DFT (r2SCAN) gives Ca2SnGeAs4 in #82 a volume of 27.6 Å³ per atom.
DFT (r2SCAN) predicts that Mo2Si3C5 in #160 (-0.5% uniaxial strain along [0001]) has a volume of 11.3 Å³ per atom.
DFT (LDA) gives ordered Zn0.25Cd0.75As2 in #164 a volume of 20.2 Å³ per atom.
hybrid DFT (HSE06) gives BaSr3SnGe3 in #25 a volume of 31.7 Å³ per atom.
DFT (r2SCAN) gives Cu2CdGeSe2S2 in P1 a volume of 21.4 Å³ per atom.
DFT (PBEsol) predicts that CrB-type NbB (+3% biaxial strain in the (010) plane) has a volume of 11.8 Å³ per atom. In the lab, unstrained NbB (Cmcm) shows a volume of 11.39 Å³/atom (diffraction).
DFT (r2SCAN) predicts that Tl2SBr3Cl3 in Fmm2 has a volume of 28.3 Å³ per atom.
DFT (r2SCAN) gives Gd3RbNa2S6 in #12 a volume of 25.3 Å³ per atom.
DFT (r2SCAN) predicts that MgCa3O4 in #215 has a volume of 16.1 Å³ per atom.
SevenNet-l3i5 (machine-learned potential) gives PbSn5Se6 in #12 a volume of 28.2 Å³ per atom.
DFT (PBEsol) gives Al3P2Sb in #119 (+2% biaxial strain in the (001) plane) a volume of 23.4 Å³ per atom.
DFT (LDA) predicts that Ag3Ga in #221 (-1.6% biaxial strain in the (111) plane) has a volume of 15.6 Å³ per atom.